Formula	Space group	System	Theory	Result	measured
Ce1 O1	Fm-3m	-1% biaxial strain parallel to (111)	PBEsol	lattice parameter a 4.898 Å; theoretical density 8.826 g/cm^3; average nearest-neighbor distance 2.449 Å; smallest first-neighbour distance of oxygen 2.449 Å; longest center-to-vertex distance in the O coordination polyhedron 2.449 Å; lattice strain perpendicular to the (111) planes 1.033 %	unstrained Ce1 O1 (Fm-3m): a = 5.089 Å (powder), density = 7.9 g/cm³
F12 K3 Rb1 V2	P-4m2	-	PBE+U	lattice parameter a 6.175 Å; cell length c 8.165 Å	-